Simulation summary

SnMgSe2 in P63mc, +1.6% uniaxial strain along [1-100]; r2SCAN+rVV10; V/N: 28.3 Å3/atom
Nb2Se5 in C2/m; DFT (PBEsol) (remark: doubtful); V/N: 29.8 Å3/atom
MnFeGa in I4mm; DFT (PBEsol); V/N: 11.9 Å3/atom
Cd4Sn2SeTe5 in P3m1; mBEEF; V/N: 28.4 Å3/atom
Cu2Tl2STe3 in C2; MACE-MPA-0 (machine-learned potential); V/N: 29.7 Å3/atom
ordered ZnSe0.8Te0.2 in I-4m2, +2% biaxial strain in the (100) plane; hybrid DFT (HSE06); V/N: 24.9 Å3/atom
In3NSb2 in P3m1; MS1; V/N: 28.0 Å3/atom
ScLaZnIn in F-43m; hybrid DFT (HSE06); V/N: 25.0 Å3/atom
Co3Si in P63/mmc, +3% biaxial strain in the (10-10) plane; TM; V/N: 10.5 Å3/atom
SiP in R-3m, at 4.5 GPa; r2SCAN+D3(BJ); V/N: 18.5 Å3/atom; vs experimental value: SiP (Cmc21) at ambient pressure: volume = 20.64 Å³/atom (293 K, diffraction)
Ta3Se in Pm-3n; HSE03; V/N: 17.1 Å3/atom
Ba3V2O8 in R-3m, at 4 GPa; AM05; V/N: 15.0 Å3/atom; vs experimental value: Ba3V2O8 (R-3m) at ambient pressure: volume = 15.70 Å³/atom (diffraction)
FeGa2S4 in C2/m; r2SCAN+rVV10; V/N: 18.6 Å3/atom; vs experimental value: FeGa2S4 (P-3m1): volume = 19.91 Å³/atom (diffraction)
Y2Zr2Ir4AlGa in C222; MACE-MPA-0 (machine-learned potential); V/N: 19.9 Å3/atom
Zn2HgPI3 in Pm; r2SCAN+SOC; V/N: 33.3 Å3/atom
Mg3Zr2 in R-3m, +3% biaxial strain in the (0001) plane; rVV10; V/N: 24.4 Å3/atom